{"formula": "ZnPtCrO3", "sg": "P-1", "xc": "r²SCAN+U", "maximum local moment m_max [μ_B]": 2.38, "net magnetization [T]": 0.00, "magnitude of the spin polarization at the Fermi level [%]": 0.00, "energy advantage of parallel spin alignment over the best alternative arrangement [meV per magnetic atom]": -20}
{"formula": "MnCo3Ni4Ge4", "sg": "P-3m1", "xc": "DFT (r2SCAN)", "maximum local moment m_max [μ_B]": 3.56, "net magnetization [T]": 0.00, "magnitude of the spin polarization at the Fermi level [%]": 0.00, "energy advantage of parallel spin alignment over the best alternative arrangement [meV per magnetic atom]": -37}
{"formula": "Cu9Ta16O48", "sg": "Fmmm", "xc": "DFT (r2SCAN)", "remark": "the magnetic order is undecided", "maximum local moment m_max [μ_B]": 0.64, "net magnetization [T]": 0.10, "magnitude of the spin polarization at the Fermi level [%]": 100, "energy advantage of parallel spin alignment over the best alternative arrangement [meV per magnetic atom]": 2}
{"formula": "quaternary Heusler TaFeCoAl", "xc": "DFT (r2SCAN)", "maximum local moment m_max [μ_B]": 1.37, "net magnetization [T]": 0.00, "magnitude of the spin polarization at the Fermi level [%]": 0.00, "energy advantage of parallel spin alignment over the best alternative arrangement [meV per magnetic atom]": -72}
{"formula": "Fe2P", "sg": "P-62m", "xc": "DFT (r2SCAN)", "maximum local moment m_max [μ_B]": 2.46, "net magnetization [T]": 1.11, "magnitude of the spin polarization at the Fermi level [%]": 62, "energy advantage of parallel spin alignment over the best alternative arrangement [meV per magnetic atom]": 35, "experiment": "ordered moment = 2.2 μB (for Fe, the largest, at the site with five P neighbours, by neutron diffraction), saturation moment per atom = 0.9567 μB (hexagonal Fe2P type, magnetisation)"}
{"formula": "Mg2CoSe3", "sg": "No. 10", "xc": "r²SCAN+rVV10", "maximum local moment m_max [μ_B]": 2.27, "net magnetization [T]": 0.00, "energy advantage of parallel spin alignment over the best alternative arrangement [meV per magnetic atom]": -106}
{"formula": "Th3Fe14Be", "sg": "No. 189", "xc": "DFT (r2SCAN)", "maximum local moment m_max [μ_B]": 2.69, "net magnetization [T]": 1.37, "magnitude of the spin polarization at the Fermi level [%]": 58, "energy advantage of parallel spin alignment over the best alternative arrangement [meV per magnetic atom]": 46}
{"formula": "Sr9LaNi5O20", "sg": "No. 44", "xc": "DFT (r2SCAN)", "remark": "the magnetic order is undecided", "maximum local moment m_max [μ_B]": 0.54, "net magnetization [T]": 0.05, "magnitude of the spin polarization at the Fermi level [%]": 13, "energy advantage of parallel spin alignment over the best alternative arrangement [meV per magnetic atom]": 0.0}